Band gap, by material and method

orthorhombic GeS (Pnma)
- calculated, DFT (r2SCAN): 1.30 eV
- calculated, DFT-PBEsol: 0.99 eV
- calculated, hybrid DFT (HSE06): 1.69 eV
- calculated, GW (G0W0@PBE): 1.41 eV
- calculated, DFT (LDA): 0.98 eV
- calculated, vdW-DF-cx: 1.00 eV
- calculated, PBEsol0: 2.37 eV
- calculated, GW (G0W0@PBEsol): 1.40 eV
- lab: 1.56 eV (orthorhombic layered alpha-GeS, 300 K, optical absorption)

Bi2O3 (P21/c)
- calculated, DFT (r2SCAN): 2.76 eV
- lab: 2.85 eV (α, monoclinic)
- lab: 2.8 eV (α, monoclinic)

RbPb(CO3)F (P-6m2)
- calculated, hybrid DFT (HSE06): 4.45 eV
- calculated, DD-r²SCANH with spin-orbit coupling: 5.49 eV
- calculated, r²SCAN0: 5.49 eV
- calculated, DFT (r2SCAN): 3.74 eV
- lab: 4.1 eV (powder, 295 K, diffuse reflectance absorption edge)

MgTi2O2(PO4)2 (P21/c)
- calculated, DFT-PBEsol: 3.24 eV
- calculated, DFT (r2SCAN): 3.69 eV
- calculated, hybrid DFT (HSE06): 5.08 eV
- calculated, DFT-PBE: 3.19 eV
- calculated, r²SCAN+rVV10: 3.69 eV
- calculated, GW (G0W0@r²SCAN): 6.02 eV
- calculated, r²SCAN0: 6.29 eV
- calculated, r²SCAN+U: 3.80 eV
- lab: 3.37 eV (powder, diffuse reflectance)

NbRhP (Pnma)
- calculated, DFT (r2SCAN): 0.00 eV
- calculated, hybrid DFT (HSE06): 0.00 eV
- calculated, BEEF-vdW: 0.00 eV
- calculated, DFT-PBE: 0.00 eV
- calculated, DFT-PBEsol: 0.00 eV
- calculated, DFT (LDA): 0.00 eV
- calculated, r²SCAN+rVV10: 0.00 eV
- calculated, optB86b-vdW: 0.00 eV
- lab: 0 eV (C37 (Co2Si type), a metal, no gap)

VO2(B) (C2/m)
- calculated, DFT-PBEsol: 0.00 eV
- calculated, DFT-PBE: 0.00 eV
- calculated, DFT (r2SCAN): 0.00 eV
- calculated, hybrid DFT (HSE06): 0.83 eV
- calculated, LDA+U: 0.00 eV
- calculated, PW91: 0.00 eV
- calculated, DFT (LDA): 0.00 eV
- calculated, r²SCANh: 0.37 eV
- lab: 0.6 eV (give or take 0.1, in a phase that strain holds, at an unstated temperature, by infrared spectroscopy and ellipsometry, on a twinned crystal)

defect chalcopyrite HgIn2Te4
- calculated, r²SCANh, on the r²SCAN+rVV10 structure: 1.43 eV
- calculated, DFT-PBEsol: 0.47 eV
- calculated, GW (G0W0@r²SCAN): 1.45 eV
- calculated, DFT (LDA): 0.44 eV
- calculated, PBE0: 1.90 eV
- calculated, HSE06, corrected for spin-orbit coupling: 1.00 eV
- calculated, DFT-PBE: 0.53 eV
- calculated, r²SCAN0, on the r²SCAN+rVV10 structure: 2.12 eV
- lab: 0.86 eV (defect chalcopyrite, 298 K, structure assignment uncertain)

infinite-layer CaCuO2
- calculated, DFT-PBEsol: 0.00 eV
- calculated, rev-vdW-DF2: 0.00 eV
- calculated, DFT-PBE: 0.00 eV
- calculated, DFT (r2SCAN): 0.19 eV
- calculated, hybrid DFT (HSE06): 2.36 eV
- calculated, WC: 0.00 eV
- calculated, DFT (LDA): 0.00 eV
- calculated, LAK: 0.00 eV
- lab: 1.5 eV

UB4 (P4/mbm)
- calculated, r²SCAN+rVV10: 0.00 eV
- calculated, DFT-PBE: 0.00 eV
- calculated, DFT (r2SCAN): 0.00 eV
- lab: 0 eV (a metal, no gap)

NiAl2O4 (Fd-3m)
- calculated, DFT (r2SCAN): 1.51 eV
- calculated, revPBE: 0.00 eV
- calculated, DFT-PBEsol: 0.00 eV
- lab: 3.34 eV (optical gap, spinel, ceramic, 298 K, UV-Vis absorption)

tetragonal Ru2Si3
- calculated, PBEsol+DMFT: 0.36 eV
- calculated, DFT-PBE: 0.37 eV
- calculated, TPSSh: 0.89 eV
- calculated, DFT (r2SCAN): 0.52 eV
- calculated, hybrid DFT (HSE06): 0.87 eV
- calculated, DFT-PBEsol: 0.37 eV
- calculated, GW (G0W0@r²SCAN): 0.78 eV
- calculated, r²SCAN+rVV10: 0.49 eV
- lab: 0.44 eV (high-temperature, thermal gap)

RhI3 (C2/m)
- calculated, r²SCAN+D4: 1.18 eV
- calculated, r²SCAN+rVV10: 1.15 eV
- calculated, hybrid DFT (HSE06): 1.90 eV
- calculated, DD-RSH-CAM with spin-orbit coupling: 1.86 eV
- lab: 1.2 eV (optical gap, powder)